HSE gives Ag2HgGeS4 in I-4 a calculated E_gap of 1.57 eV. r²SCAN predicts that NaPd3Tl5 in C2/m (nonmagnetic calculation) has an atomic volume of 24.2 Å^3/atom. GGA-PBEsol predicts that CsIn2SbAs in Pmmn has an electrical resistivity of a square nanowire 8 nm wide at room temperature of 34.8 μΩ-cm. r2SCAN+U gives Ag7Co7Au6Rh6O26 in R-3 an atomic volume of 11.8 Å^3/atom. G0W0@r2SCAN (with r2SCAN's spin-orbit coupling added) predicts that Sr3Ga2P4 in C2/c has a calculated min. direct gap (G0W0, incl. SOC) of 2.13 eV and a calculated E_g,dir − E_g (G0W0+SOC) of 0.10 eV. r2SCAN+rVV10 gives BaSn2S2 in P-3m1 an E_f of -1.13 eV per atom. r²SCAN predicts that CsHgSbTe3 in Pbca has a G of 9 GPa and a tensile modulus of 23 GPa. In experiments on SrO2 (I4/mmm), the volume is 13.76 Å³/atom (diffraction). r2SCAN+rVV10 predicts that strontium dioxide in Pa-3 has an atomic volume of 15.7 Å^3/atom. In experiments on HoOCl (P4/nmm), the volume is 16.68 Å³/atom (diffraction). r²SCAN gives holmium oxide chloride in P4/nmm an atomic volume of 16.6 Å^3/atom. r²SCAN gives a PdBi(10-10) slab in P6_3/mmc a surface energy per unit area of 0.71 J/m². r²SCAN predicts that the (100) surface of Bi12SiO20 in I-4 (remark: perhaps lowered by a distortion) has a surface energy per unit area of 0.45 J/m². r²SCAN predicts that MnPdCu6 in Fm-3m has a G of 51 GPa and a tensile modulus of 137 GPa.